We ran PET-OMAD-S (machine-learned potential) on rhombohedral HgZn4S2Te3 in No. 160 (+0.5% equibiaxial strain in (0001)) and found that its cell volume per atom is 25.6 Å^3/atom.

We ran DFT (PBEsol) on orthorhombic BaCaCd2Bi4 in No. 74 and found that its cell volume per atom is 30.1 Å^3/atom.

We ran r2SCAN meta-GGA on tetragonal Mg2HgZn2Te5 in No. 119 and found that its cell volume per atom is 31.9 Å^3/atom.

We ran rSCAN on tetragonal LiRhCo2C in No. 123 (remark: doubtful) and found that its cell volume per atom is 11.4 Å^3/atom.

We ran MACE-MPA-0 (machine-learned potential) on Hf7Rh6 in R-3m and found that its cell volume per atom is 17.9 Å^3/atom.

When orthorhombic Al4NAs3 in No. 25 is calculated with GFN1-xTB (tight binding), the cell volume per atom is 18.6 Å^3/atom.

When Pb3GeHg2Te6 in Cmmm is calculated with MACE-MPA-0 (machine-learned potential), the cell volume per atom is 32.3 Å^3/atom.

We ran DFT-LDA on hexagonal TiCoGe in No. 189 and found that its cell volume per atom is 13.0 Å^3/atom.

When monoclinic VMo2PtS8 in No. 10 is calculated with r2SCAN+rVV10, the cell volume per atom is 18.2 Å^3/atom.

When orthorhombic Y2ScIrAl3Sn2 in No. 38 is calculated with SevenNet-0 (machine-learned potential), the cell volume per atom is 21.5 Å^3/atom.

When rhombohedral As2Te3 is calculated with PET-OMat-S+D3(BJ) (machine-learned potential), the cell volume per atom is 27.2 Å^3/atom. Experiment gives As2Te3 (C2/m) a volume of 28.35 Å³/atom (300 K, diffraction).

When hexagonal YbPdAs in No. 189 (at 4 GPa) is calculated with r2SCAN meta-GGA (remark: doubtful: the pseudopotential, basis or grid may have caused an error), the cell volume per atom is 18.1 Å^3/atom.

We ran r2SCAN meta-GGA on Au4Sn3Sb in I4/mmm and found that its cell volume per atom is 23.1 Å^3/atom.

We ran r2SCAN+D3(BJ) on rhombohedral S in No. 166 and found that its cell volume per atom is 22.3 Å^3/atom. As measured, S (Fddd) has a volume of 25.32 Å³/atom (diffraction).

We ran r2SCAN+D3(BJ) on trigonal GaBiSe2Te in No. 156 and found that its cell volume per atom is 26.9 Å^3/atom.

We ran PBEsol+D3 on rhombohedral AlB6As7 in No. 146 and found that its cell volume per atom is 14.9 Å^3/atom.

When rhombohedral CH6F6N3As in No. 166 (at 6 GPa) is calculated with r2SCAN+rVV10, the cell volume per atom is 7.8 Å^3/atom.

When trigonal SrNb2O6 in No. 162 is calculated with DFT (PBEsol), the cell volume per atom is 14.2 Å^3/atom. As measured, SrNb2O6 (P21/c) has a volume of 13.18 Å³/atom (diffraction).

We ran HSE06 hybrid DFT on rhombohedral BaCa3Pt6Cu2 in No. 160 and found that its cell volume per atom is 18.9 Å^3/atom.

We ran OFR2 on Hf2MoCd in P4/mmm and found that its cell volume per atom is 19.3 Å^3/atom.

We ran r2SCAN meta-GGA on Cs2KAg3O6 in C2/m and found that its cell volume per atom is 18.5 Å^3/atom.

When trigonal IrPt4Ag3 in No. 156 (+1.5% equibiaxial strain in (0001)) is calculated with DFT (PBEsol), the cell volume per atom is 15.7 Å^3/atom.

When trigonal Nb5MoC3N3 in No. 156 is calculated with PET-OMat-S (machine-learned potential), the cell volume per atom is 11.2 Å^3/atom.

When monoclinic C30H18 in No. 14 (at 6 GPa) is calculated with PET-OMAD-S+D3(BJ) (machine-learned potential), the cell volume per atom is 7.2 Å^3/atom. When C30H18 (P21/c) at ambient pressure is measured, the volume is 9.30 Å³/atom (100 K, diffraction).